DFT results

Cr1 Mo4 N4 Ta2 W1 (space group I4mm, #107) was studied in r2SCAN, where its net spin moment equals 0.2 μB per atom.

Ba2 Co1 Cu2 O2 S2 (space group I4/mmm, #139) (at p = 9 GPa) was studied in HSE06, where its net spin moment equals 0.3 μB per atom.

Ag2 Cr1 In1 O4 (space group C2/m, #12) was studied in LDA (remark: not the ground state), where its net spin moment equals 0.0 μB per atom.

F6 Li1 Ru1 (space group P312, #149) (+2% (11$\bar{2}$0) biaxial strain) was studied in HSE06, where its net spin moment equals 0.4 μB per atom.

Experimentally, FePt (P4/mmm) has a net moment of 1.7 μB/atom. fct iron platinum was studied in r2SCAN-L, where its net spin moment equals 1.7 μB per atom.

Ca2 O3 V1 (space group Immm, #71) ([010] axis strained uniaxially by +1.6%) was studied in HLE16, where its net spin moment equals 0.0 μB per atom.

Au1 Co2 Fe2 Ti1 (space group Imm2, #44) (+1% (001) biaxial strain) was studied in MVS (remark: doubtful), where its net spin moment equals 1.2 μB per atom.

Within TM, Mn2 Mo1 Pt1 (space group P4/mmm, #123) (remark: doubtful: it relaxed to a cell whose proportions differ from the given one's by over 8%) is found to have a net spin moment of 1.0 μB per atom.

Co1 Ru2 (space group P6$_{3}$/mmc, #194) was studied in PBEsol, where its net spin moment equals 0.4 μB per atom.

In experiments on BiFeO3 (perovskite), the saturation moment per atom is 0.01 μB (in a saturating field, 5 K, weak ferromagnetism of canted antiferromagnet, epitaxial film, SQUID magnetometry). BiFeO$_{3}$ (bismuth iron oxide) (space group Pm, #6) was studied in AM05 (remark: not the ground state), where its net spin moment equals 1.0 μB per atom.

Al3 Fe4 (space group I4/mmm, #139) was studied in r2SCAN, where its net spin moment equals 1.3 μB per atom.

Cd2MnI5Cl (space group Cm) (+1.5% uniaxial strain along [100]) was studied in LDA+U, where its net spin moment equals 0.6 μB per atom.

Within GAM, Mo2 Ni1 Ru3 (space group P$\bar{6}$m2, #187) (+6.75% [11$\bar{2}$0]/[1$\bar{1}$00] shear strain) is found to have a net spin moment of 0.1 μB per atom.

In experiments on unstrained CrSiTe3 (R-3), the saturation moment per atom is 0.572 μB (single crystal, 2 K, SQUID magnetometry). Within rVV10, CrSiTe$_{3}$ (chromium silicon tritelluride) (space group R$\bar{3}$, #148) ([1$\bar{1}$00] axis strained uniaxially by +0.8%) is found to have a net spin moment of 0.6 μB per atom.

Within optPBE-vdW, CrMn2Ni (space group P4/mmm) (+1.5% uniaxial strain along [100]) (remark: doubtful) is found to have a net spin moment of 1.1 μB per atom.

Within r2SCAN+SOC, Ag2 Rh3 Zn1 (space group P4/mmm, #123) is found to have a net spin moment of 0.3 μB per atom.

Within r2SCAN, defect chalcopyrite manganese gallium sulfide is found to have a net spin moment of 0.7 μB per atom.

Co2 Fe1 Ni5 (space group P2/m, #10) was studied in optB88-vdW, where its net spin moment equals 1.1 μB per atom.

TiPdTe4 (space group P-3m1) (on the lattice of PtPdTe4) was studied in OFR2, where its net spin moment equals 0.1 μB per atom.

Within MS0, Fe2 Ni1 Pd1 (space group Cmmm, #65) (same cell size and shape as Fe$_{2}$PtPd) is found to have a net spin moment of 1.8 μB per atom.

Br2 O2 Sm1 Y1 (space group Imma, #74) (+1% (001) biaxial strain) was studied in M05-2X, where its net spin moment equals 0.8 μB per atom.

Within rVV10, Cl6 Na2 Ru1 (space group R$\bar{3}$, #148) (same cell size and shape as Na$_{2}$RuBr$_{6}$) is found to have a net spin moment of 0.2 μB per atom.

Within PBEsol+SOC, Mn3 Mo2 Si1 (space group R$\bar{3}$m, #166) (same cell size and shape as Nb$_{2}$Mn$_{3}$Si) is found to have a net spin moment of 0.8 μB per atom.

Ba2TiMnO6 (space group Fm-3m) (on the lattice of Ba2ZrMnO6) was studied in HSE06, where its net spin moment equals 0.3 μB per atom.